First-principles data

1. tetragonal Fe₂Si(001) surface (I4/mmm), t_film = 4.4 Å: PBEsol mean distance to the nearest neighbour 2.367 Å, distance between the film's outermost nuclei 2.860 Å, shortest distance between two atoms 2.367 Å
2. rhombohedral AgOsS₃ (R3c), ruthenium dopant on an osmium site (Ru_Os), 1 of 6 replaced: PBE density of states within about 0.4 eV of the Fermi level 0.714 states/eV per atom
3. trigonal SnSTe (P3m1), antimony dopant on a tellurium site (Sb_Te) (site 2 of 2), 1 of 8 replaced: PET-OMat-S (machine-learned potential) (remark: doubtful: it includes the strain energy of another functional's geometry) substitution energy -0.31 eV
4. orthorhombic HfSiO₄ (Pmn2₁): PBEsol theoretical widest gap near the Fermi level 2.879 eV, theoretical gap between filled and empty levels 2.879 eV [experiment: HfSiO4 (amorphous): band gap = 6.0 eV]
5. hexagonal WC (P-6m2), neutral oxygen interstitial (Oᵢ), periodic cell with 36 atoms: PBE (remark: doubtful: the average over energy may be far from the value at the Fermi level itself, and can even change the other way) density of states within about 0.4 eV of the Fermi level 0.162 states/eV per atom
6. Mg3Se2S (Cmc21): GLLB-SC hole mass (harmonic mean over directions) 0.761 m_e
7. MgCd3S2Se2 (Cm), (010) surface, 10.5 Å film: PBEsol mean distance to the nearest neighbour 2.488 Å, distance between the film's outermost nuclei 8.970 Å, shortest distance between two atoms 2.372 Å
8. cubic Pd (Fm-3m): PBE+rVV10L mean Fermi velocity 2.929 10⁵ m/s
9. hexagonal HgS(10-10) surface (P6₃mc), t_film = 3.7 Å: PBE surface energy 0.11 J/m2
10. orthorhombic MnNaH₄(010) surface (Cmmm), t_film = 10.2 Å: PBEsol magnetic moment 0.47 μB/atom
11. Be3CdS3Se (R3m), (11-20) surface, 5.4 Å film: r2SCAN electron affinity 3.75 eV
12. orthorhombic ordered InP₀.₅As₀.₂₅Sb₀.₂₅ (Pmm2): PBE (remark: doubtful) elastic Debye temperature 241.3 K
13. cubic ordered Rb₀.₂₅Na₀.₇₅ (Fm-3m): PBEsol (remark: doubtful: the cell and its end members may not have kept one structure) energy of mixing from Rb and Na in the Im-3m structure 42.11 meV/atom
14. rutile-type CaBr₂(001) surface, t_film = 6.6 Å: HSE06 ionization potential 6.94 eV
15. BaSe2 (C2/c), (010) surface, 12.0 Å film: LDA ionization potential 4.10 eV
16. trigonal MoTiN₂ (P-3m1): PBE (remark: doubtful: it includes the strain energy of another functional's geometry) formation energy -0.97 eV/atom
17. hexagonal BN (P-6m2), neutral nitrogen monovacancy (V_N) (site 2 of 2), (0001) biaxial strain ε = -3%, 36-atom cell, B-rich limit: rev-vdW-DF2 formation energy 4.34 eV
18. MoSeTe (P63mc), sheet, 2 layers: PBE+D3(BJ) (remark: doubtful) electron affinity 4.70 eV
19. tetragonal ordered Cd₀.₂₅Mg₀.₂₅Zn₀.₅Se (P-42m): WC volume 25.3 Å³/atom
20. MoReS4 (C2/m), sheet, 5 layers: r²SCAN+D3(BJ)-ATM work function 4.56 eV
21. orthorhombic NiSi(001) surface (Pnma), t_film = 8.4 Å: r2SCAN (remark: doubtful: it includes the strain energy of another functional's geometry) surface energy 2.04 J/m2
22. monoclinic Sn₂Zn₂GeO₈ (C2/m): MACE-MPA-0 (machine-learned potential) (remark: without LO-TO splitting) highest zone-center phonon 648 cm-1
23. tetragonal SnZrO₄ (I4₁/a): PBEsol formation energy -2.59 eV/atom
24. tetragonal Co₂ThSi₂ (I4/mmm): PBEsol lattice constant a 3.991 Å, lattice constant c 9.571 Å [experiment: a = 4.015, c = 9.76 Å (diffraction)]